According to DFT (LDA), SRO (SrRuO3) (Pm-3m, #221) (on the lattice of SrHfO3) has a DOS within ~0.2 eV of EF of 0.687 states/eV per atom, a spin polarization near the Fermi level of 12.78 % and a largest on-site spin moment of 1.095 μ_B. Experiment gives unstrained SrRuO3 (perovskite, Pnma) an ordered moment of 1.4 μB (for Ru, neutron diffraction).

At the DFT (PBE) level, Ni3Cu (I4/mmm) shows an enthalpy of formation of 0.03 eV atom⁻¹.

At the DFT (PBE) level, Al2CuRh (P4mm, #99) (+1% biaxial strain in the (001) plane) shows a DOS within ~0.2 eV of EF of 0.451 states/eV per atom, an average Fermi velocity of 4.794 10⁵ m/s and an E_strained − E_unstrained of 1.431 meV/atom.

At the GFN1-xTB (tight binding) level, SnSi3Ge4 (P-43m) (+2% biaxial strain in the (001) plane) (remark: without LO-TO splitting) shows a highest-frequency Γ mode without LO–TO splitting of 322 cm⁻¹.

At the DFT (LDA) level, Al7Cu4Ir (Pmmm, #47) (remark: doubtful: it includes the strain energy of another functional's geometry) shows an enthalpy of formation of -0.19 eV atom⁻¹.

According to hybrid DFT (HSE06), a sheet of SbOBr (on the lattice of VOBr) has an E_vac − E_CBM of 5.02 eV.

At the PBE+D3(BJ) level, CuGaCl4 (C2/m) shows a volume of 21.1 A^3/atom. In the lab, CuGaCl4 (P-42c) shows a volume of 24.90 Å³/atom (288 K, diffraction).

According to revPBE, Hf4SnZn (C2/m, #12) has a volume of 21.4 A^3/atom.

At the PET-MAD-S 1.6 (machine-learned potential) level, LuO6Sr2V (P4/mmm, #123) (remark: without LO-TO splitting) shows a highest-frequency Γ mode without LO–TO splitting of 786 cm⁻¹.

At the PBE+U level, Mn2O13Sb2Sn4 (Imm2, #44) shows a volume of 13.3 A^3/atom.

According to DFT (PBEsol), BaHfO6Sc2 (P4/mmm, #123) (on the lattice of BaAl2HfO6) has a mean NN distance of 2.001 Å and a ⟨dNN⟩ (Sc site, 6-fold coordination) of 1.888 Å.

According to DFT (PBE), ordered Ta0.5Nb0.5C (P4/mmm, #123) has a DOS within ~0.2 eV of EF of 0.331 states/eV per atom and an average Fermi velocity of 8.744 10⁵ m/s.